First-principles data

compound & symmetry & system & method & remark & mean atomic volume [Å³/atom] & experimental value \\
\hline
SiP & No. 12 & - & rVV10 & - & 20.9 & SiP (Cmc21): volume = 20.64 Å³/atom (293 K, diffraction) \\
cubic perovskite BaTiO3 & - & - & DFT (PBE) & - & 13.0 & volume = 12.86 Å³/atom (diffraction) \\
Sr3AlAs3 & No. 64 & under uniaxial strain of -1.5% in the [100] direction & r2SCAN meta-GGA & - & 28.6 & unstrained Sr3AlAs3 (Cmce): volume = 28.48 Å³/atom (200 K, diffraction) \\
Hf2ZrNbO8 & No. 25 & (010) biaxial strain, ε = -2.4% & MACE-MPA-0 (machine-learned potential) & - & 11.0 & - \\
AgSnF6 & No. 2 & (001) biaxial strain, ε = -1.5% & SevenNet-l3i5 (machine-learned potential) & doubtful: it relaxed to a cell whose proportions differ from the given one's by over 8% & 16.1 & unstrained AgSnF6 (P-1): volume = 14.73 Å³/atom (diffraction) \\
MnPS3 & No. 12 & under uniaxial strain of +2.25% in the [010] direction & r²SCAN+rVV10 & - & 20.6 & - \\
Pb5SnSe6 & P2/m & +1.6% biaxial strain in the (010) plane & r2SCAN meta-GGA & - & 29.8 & - \\
PtNiCu2 & No. 25 & - & MACE-MPA-0 (machine-learned potential) & - & 12.7 & - \\
NiAu & No. 12 & (100) biaxial strain, ε = -2% & EAM (force field) & - & 13.7 & - \\
Fe4Ti2Mn2Ge7 & I4/mmm & - & DFT (PBE) & - & 14.1 & - \\
PbAl2Te4 & I422 & - & SCAN & - & 32.5 & - \\
In5ScN6 & P31m & - & WC & - & 15.6 & - \\